Simulation summary

At the hybrid DFT (HSE06) level, BCuMgRh2 (No. 123) shows a theoretical band gap of 0.00 eV.
At the WC level, Nb$_{6}$CN$_{5}$ (R32, No. 155) shows a theoretical band gap of 0.00 eV.
At the v2-sregTM level, ScInW$_{2}$O$_{8}$ (scandium indium tungsten oxide) (P-3m1, No. 164) (remark: doubtful: the result may owe much to the strain of another method's geometry) shows a theoretical band gap of 3.74 eV.
According to HSE03, Sr$_{2}$TaNO$_{3}$ (Cmcm, No. 63) (-1.2% biaxial strain in the (010) plane) has a theoretical band gap of 1.76 eV.
At the hybrid DFT (HSE06) level, Ba$_{2}$InPO$_{6}$ (Fm-3m, No. 225) shows a theoretical band gap of 2.30 eV.
According to LAK, Sc$_{3}$InS (scandium indium sulfide) (Pm-3m, No. 221) has a theoretical band gap of 0.00 eV.
According to GW (G0W0@HSE06), Rb$_{2}$NaLiSe$_{2}$ (rubidium sodium lithium selenide) (P-4m2, No. 115) (on the lattice of Rb2NaLiS2) has a theoretical band gap of 4.64 eV.
At the hybrid DFT (HSE06) level, GaAlN$_{2}$ (gallium aluminum nitride) (P4/nmm, No. 129) shows a theoretical band gap of 3.39 eV.
According to DFT (PBEsol), In$_{2}$BiSb (indium bismuth antimonide) (P-4m2, No. 115) has a theoretical band gap of 0.00 eV.
At the hybrid DFT (HSE06) level, CsSiSe$_{3}$ (P-1, No. 2) shows a theoretical band gap of 2.42 eV.
At the LC-ωPBE level, TaNO (I41md) shows a theoretical band gap of 7.71 eV. Experiment gives TaNO (P21/c) a band gap of 2.5 eV (approximate value).
At the r2SCAN+D3(BJ)-ATM level, ZnCd$_{2}$C$_{3}$N$_{6}$ (C2/m, No. 12) shows a theoretical band gap of 2.73 eV.
At the hybrid DFT (HSE06) level, SrCa2Sb2 (P-3m1) shows a theoretical band gap of 1.73 eV.
At the hybrid DFT (HSE06) level, HgZn$_{3}$S$_{2}$Se$_{2}$ (Cmm2, No. 35) shows a theoretical band gap of 1.81 eV.
According to DFT (LDA), Rb2ZnGeSe4 (I-42m) (-3% biaxial strain in the (100) plane) has a theoretical band gap of 1.32 eV.
At the DFT (PBEsol) level, BaZn$_{2}$Al intermetallic (R-3m, No. 166) shows a theoretical band gap of 0.00 eV.
At the hybrid DFT (HSE06) level, NaCaLuF6 (P3) shows a theoretical band gap of 9.80 eV.
According to TM, SbFeO$_{3}$ (Pm, No. 6) (remark: not the ground state) has a theoretical band gap of 0.33 eV.
At the hybrid DFT (HSE06) level, zinc blende SnC shows a theoretical band gap of 1.57 eV.
At the PBEsol+DMFT level, ZrPd2Au (I4/mmm) (at 5 GPa) shows a theoretical band gap of 0.00 eV.
According to evGW0@PBEsol, SrSiN$_{2}$ (I-42d, No. 122) (on the lattice of SrGeN2) has a theoretical band gap of 4.36 eV. In the lab, unstrained SrSiN2 (P21/c) shows an optical gap of 4.2 eV (roughly, at an unstated temperature).
At the DD-r2SCANH level, BeZnSe$_{2}$ (beryllium zinc selenide) (Pmc2$_{1}$, No. 26) shows a theoretical band gap of 3.90 eV.
At the PBEsol+DMFT level, Ni$_{2}$In intermetallic (Fd-3m, No. 227) shows a theoretical band gap of 0.00 eV.
According to hybrid DFT (HSE06), SrGaAlTe$_{4}$ (strontium gallium aluminum telluride) (P4/nbm, No. 125) (on the lattice of BaGaAlTe4) has a theoretical band gap of 1.72 eV.
At the DFT (LDA) level, SrSn$_{2}$Ge$_{2}$ (strontium tin germanide) (P-3m1, No. 164) shows a theoretical band gap of 0.00 eV.
At the hybrid DFT (HSE06) level, CaScS$_{2}$ (calcium scandium sulfide) (R-3m, No. 166) shows a theoretical band gap of 0.00 eV.
At the hybrid DFT (HSE06) level, AgTaO$_{3}$ (silver tantalum oxide) (C2/m, No. 12) (+0.8% biaxial strain in the (010) plane) shows a theoretical band gap of 3.23 eV.
At the WC level, In$_{2}$GaAlSb$_{4}$ (indium gallium aluminum antimonide) (I-42m, No. 121) shows a theoretical band gap of 0.00 eV.
According to DFT (LDA), Au2Sc2SeS3 (Cm) has a theoretical band gap of 1.46 eV.
According to DFT (LDA), ZrS2 (R-3m) (-1% biaxial strain in the (0001) plane) has a theoretical band gap of 0.65 eV. When unstrained ZrS2 (phase not stated) is measured, the band gap is 1.68 eV (single crystal, 298 K, indirect, E perpendicular to c, optical transmission).
At the rev-vdW-DF2 level, TiSnTaSe$_{6}$ (titanium tin tantalum selenide) (P3m1, No. 156) (+1% biaxial strain in the (10-10) plane) shows a theoretical band gap of 0.00 eV.
At the hybrid DFT (HSE06) level, ZrCu$_{2}$Ga intermetallic (Fm-3m, No. 225) shows a theoretical band gap of 0.00 eV.